Calculated properties

| crystal | symmetry | system | functional | remark | result | expt. |
|---|---|---|---|---|---|---|
| hexagonal B1 Pt2 | P6<sub>3</sub>/mmc | +1.5% biaxial strain in the (0001) plane | PET-OMat-S (machine-learned potential) | - | energy relative to the unstrained structure 3.994 meV atom⁻¹; half-trace of the in-plane stress tensor (compression negative) 3.327 GPa | - |
| orthorhombic lanthanum copper oxide | Cmce | - | PBEsol | - | volume 13 Å³ per atom | volume 13.58 Å³/atom (diffraction) |
| orthorhombic Ag2 Au1 Cs4 Cu1 Te4 | Imm2 | - | MS-B86bl | - | volume 38 Å³ per atom | - |
| Ba4SbAs | P4/mmm | - | HSE06 | - | elastic constant C<sub>33</sub> 52.14 GPa; elastic constant C<sub>44</sub> 8.26 GPa; ν<sub>VRH</sub> 0.305; polycrystalline longitudinal elastic wave velocity v<sub>l</sub> 2.980 km/s; transverse wave speed c<sub>T</sub> in a polycrystalline solid 1.578 km/s; elastic Debye temperature θ<sub>D</sub> 149.7 K | - |
| rhombohedral O6 Sc1 Y3 | R-3 | - | GW (G0W0@HSE06) | - | calculated bandgap energy 6.7 eV | - |
| In2PbBr6 | R3 | - | vdW-DF-C09 | - | wavenumber of the lowest-lying optical phonon at the Brillouin zone centre (negative if imaginary) 28.78 cm^-1 | - |
| hexagonal Ag1 Ba1 P1 | P6<sub>3</sub>/mmc | - | optB88-vdW | - | calculated direct band gap 0.385 eV | - |
| monoclinic Cd1 Pb3 Se4 | C2/m | - | PET-OMAD-S (machine-learned potential) | - | volume 27 Å³ per atom | - |
| monoclinic Au2 Cd1 Ge1 S1 Se1 Te2 | Cm | - | r²SCAN | - | avg. NN distance at the Au site (4 neighbors) 2.673 Å | - |
| tetragonal Cs1 Cu1 K4 O2 Se1 | P4/mmm | -1.5% uniaxial strain along [001] | r2SCAN+D3(BJ)-ATM | - | wavenumber of the lowest-lying optical phonon at the Brillouin zone centre (negative if imaginary) 52.69 cm^-1; mean high-frequency relative permittivity 3.220; n<sub>∞</sub> (orientational average) 1.794 | - |
| monoclinic sodium nitrite | C2 | - | r²SCAN | doubtful: it relaxed to a cell whose proportions differ from the given one's by over 8% | formation energy per atom -0.9 eV per atom | NaNO2 (Imm2): formation enthalpy -358.65 kJ/mol (298 K) |
| wurtzite boron monophosphide | P6<sub>3</sub>mc | +0.8% uniaxial strain along [11-20] | PET-OMat-S (machine-learned potential) | - | volume 12 Å³ per atom | unstrained BP (F-43m): volume 11.68 Å³/atom (diffraction) |